crystal & symmetry & functional & V/N [Å³ per atom] & measured \\
\hline
Sc3Zn3N & Fd-3m & r2SCAN & 15.4 & - \\
PbGe2O6 & No. 162 & r2SCAN & 10.8 & - \\
Ni7Zr4Si8 & No. 111 & PBEsol & 13.8 & - \\
GaInN2 & No. 26 & r2SCAN+rVV10 & 13.2 & - \\
orthorhombic OsB2 & - & r2SCAN+rVV10 & 9.1 & volume 9.18 Å³/atom (diffraction) \\
CdPd5 & No. 12 & r2SCAN & 15.6 & - \\
YWN3 & Pna21 & r2SCAN & 12.0 & - \\
ZnAl2Te4 & I-4 & r2SCAN+rVV10 & 30.4 & - \\
AuRhCsGe2 & No. 22 & r2SCAN & 26.2 & - \\
Ni9Ir2Zn & P-3m1 & r2SCAN & 11.5 & - \\
Bi4Pb3Pd3 & No. 87 & r2SCAN+rVV10 & 25.8 & - \\
FeMgO2 & No. 51 & r2SCAN+U & 9.8 & - \\